Simulation summary

RbInP in C2/m
functional: HSE06 hybrid DFT
min. internuclear distance: 2.637 Å

CaTi2O4 in Cmcm, Cl substituting for O (next to 2 Ca and 3 Ti), 1 in 24
functional: r2SCAN meta-GGA
lattice parameter a: 3.106 Å
lattice parameter b: 9.785 Å
length of lattice vector c: 10.14 Å
average distance from the impurity site to the 5 nearest atoms: 2.465 Å
relative change in volume per atom: 3.018 %

Zr6AuAg in Pm-3, Zn_Ag center, 1 in 4
functional: r2SCAN meta-GGA
ΔE_sub: -0.5 eV

W4Ir5Zn in P4/mmm
functional: r2SCAN meta-GGA
density of states within about 0.2 eV of the Fermi energy: 0.402 states/eV per atom

RuTeSe in P2/m
functional: HSE06 hybrid DFT
calculated Eg: 0.5 eV

chalcopyrite-type ZnSnSb2, Ta_Zn center, 1 in 8
functional: HSEsol
calculated energy gap between occupied and unoccupied states: 0.000 eV
largest on-site spin moment: 0.643 Bohr magnetons

FePt2 in I4/mmm, (001) face, 11.3 Å film
functional: MS-B86bl
remark: doubtful: it includes the strain energy of another functional's geometry
γ_surf: 1.7 J/m^2

ordered Zr0.8Ti0.2N in R-3m, Hf_Zr center (site 2 of 2), 25% Hf
functional: HSE06 hybrid DFT
density of states within about 0.4 eV of the Fermi energy: 0.284 states/eV per atom

ordered Rh3Mg2In0.5Ga0.5 in I4/mmm
functional: HSE06 hybrid DFT
calculated Eg: 0.0 eV

W3SnS7Se in P3m1
functional: r2SCAN meta-GGA
density of states within about 0.4 eV of the Fermi energy: 0.047 states/eV per atom

ZrMoSi in Pnma, (100) surface, 3.5 Å film
functional: DFT (PBEsol)
calculated Eg: 0.0 eV

NiAlGe in F-43m, (110) face, 3.9 Å film
functional: SG4
density of states within about 0.2 eV of the Fermi energy: 0.452 states/eV per atom

Ta3Ni2 in I4/mmm
functional: DFT-LDA
density of states within about 0.4 eV of the Fermi energy: 0.806 states/eV per atom

InSbSeTe2, neutral V_Te center (next to 3 In) in a sheet, 35-atom cell
functional: HSEsol
remark: doubtful
electron affinity: 4.4 eV

Ca3Pt2In3 in P31m, Ir_Pt center, 1 in 6
functional: BLYP
density of states within about 0.4 eV of the Fermi energy: 0.555 states/eV per atom

Zr2TiMnS6 in R3, Cd_Mn center, 1 in 4
functional: DFT (PBEsol)
density of states within about 0.4 eV of the Fermi energy: 0.501 states/eV per atom
DOS spin polarization near EF: -17.02 %
net spin magnetization integrated over the cell: 10.74 Bohr magnetons
largest on-site spin moment: 3.681 Bohr magnetons

MnRuIrGa in R3m, neutral Ir-on-Ga antisite, 32-atom cell
functional: r2SCAN meta-GGA
density of states within about 0.4 eV of the Fermi energy: 0.575 states/eV per atom
DOS spin polarization near EF: -5.96 %
net spin magnetization integrated over the cell: 0.712 Bohr magnetons
largest on-site spin moment: 3.585 Bohr magnetons

SrB2MnO6 in R-3, S substituting for O, 1 in 24
functional: HSE06 hybrid DFT
calculated largest eigenvalue gap in the neighborhood of the Fermi level: 2.743 eV
calculated energy gap between occupied and unoccupied states: 2.743 eV
net spin magnetization integrated over the cell: 12 Bohr magnetons
largest on-site spin moment: 2.819 Bohr magnetons

TiSi4C5 in I-4, neutral Ti vacancy, 40-atom cell
functional: r2SCAN meta-GGA
net spin magnetization integrated over the cell: 4 Bohr magnetons
largest on-site spin moment: 0.504 Bohr magnetons

ordered Ga0.5Al0.5BP2 in Cm, neutral V_B center (site 1 of 2), 32-atom cell, from the pure elements
functional: r2SCAN+D3(BJ)
E_f: 3.4 eV

InAl2P2Sb in I-4m2, (100) surface, 6.2 Å film
functional: HSE06 hybrid DFT
γ_surf: 0.8 J/m^2

Ba2V2O7 in C2/m, (110) face, 6.2 Å film
functional: HSE06 hybrid DFT
calculated Eg: 4.9 eV
measured: bulk Ba2V2O7 (P-1): band gap = 3.09 eV (powder, UV-visible absorption edge)

Y2IrSi2 in P4/mbm
functional: r2SCAN meta-GGA
E_form: -1.0 eV atom⁻¹

TaMo3C4 in Pm-3m
functional: DFT-LDA
density of states within about 0.4 eV of the Fermi energy: 0.529 states/eV per atom